Crystal	Symmetry	System	Method	Rigidity modulus [GPa]	Tensile modulus [GPa]	experiment
hexagonal SrCo2Al9	P6/mmm	-	DFT-r2SCAN	68	163	-
CuPdO3	P-1	-	r2SCAN+U	64	170	-
cubic SrMgNiH4	P213	-	DFT-r2SCAN	33	81	-
monoclinic Sr2LaNb4SbO8	P21/m	-	DFT-r2SCAN	53	140	-
rhombohedral LaPrTe2	R-3m	-	r2SCAN+rVV10	23	62	-
TiNbO4	I41md	-	r2SCAN+U	93	243	-
orthorhombic Nd2BiTe4	Imma	-	r2SCAN+rVV10	18	46	-
trigonal Tl2Mg3Te4	P-3m1	-	r2SCAN+rVV10	14	35	-
triclinic Hf3V4O16	P-1	no spin	r2SCAN+U	50.2	134	-
rhombohedral CoSc3O6	R-3	-	r2SCAN+rVV10	86	226	-
gamma-GaSe	R3m	-	r2SCAN+rVV10	20	50	-
CaCu2O2	Pnma	-	r2SCAN+U	25	69	-
MgAu2O4	C2/c	-	DFT-r2SCAN	58	147	-
hexagonal KRuO3	P63/mmc	-	DFT-r2SCAN	65	169	-
W2Tc5Ge2	I4mm	-	DFT-r2SCAN	75	207	-
orthorhombic ThSn2O6	Pca21	-	DFT-r2SCAN	86	223	-
tetragonal Zn2BiSb3	P41	-	r2SCAN+rVV10	22	56	-
FeSi-type RuSi	P213	-	DFT-r2SCAN	114	291	-
BaPtH3	C2/c	-	r2SCAN+rVV10	15	39	-
cubic RaGe2Te3Se2	Fd-3m	-	r2SCAN+rVV10	14	37	-
tetragonal Ba2Hf2Ge3O12	I41/acd	-	DFT-r2SCAN	57	149	-
tetragonal MgBeSe2	P-4m2	-	r2SCAN+rVV10	28	74	-
trigonal LiZr2RhIrCuSn2	P3m1	-	r2SCAN+rVV10	48	128	-
tetragonal LiYF4	I41/amd	-	DFT-r2SCAN	29	79	LiYF4 (I41/a): shear modulus 32 GPa, Young's modulus 92 GPa (Voigt average of ultrasonic elastic constants)
trigonal V2Mo	P-3m1	-	DFT-r2SCAN	64	175	-
trigonal Cs4BaSr3Sb3AsO12	P3	-	DFT-r2SCAN	20	49	-
orthorhombic Sr4CrTiV2O12	Cmmm	-	r2SCAN+U	115	285	-
tetragonal K2MnV2O7	P-421m	-	r2SCAN+rVV10	17	46	-
trigonal CaAl2Si2O8	P-3c1	-	DFT-r2SCAN	50	129	CaAl2Si2O8 (Ca-feldspar, P-1): Young's modulus 99 GPa; CaAl2Si2O8 (anorthite, P-1): shear modulus 39.9 GPa (single crystal, 298 K, isotropic average)
cubic Fe4Co4BeAl3Si4	P-43m	-	DFT-r2SCAN	166	405	-
orthorhombic Cs2CdGeO4	Pca21	-	r2SCAN+rVV10	19	51	-
orthorhombic ordered Ge0.9Si0.1	Imm2	-	DFT-r2SCAN	57	136	-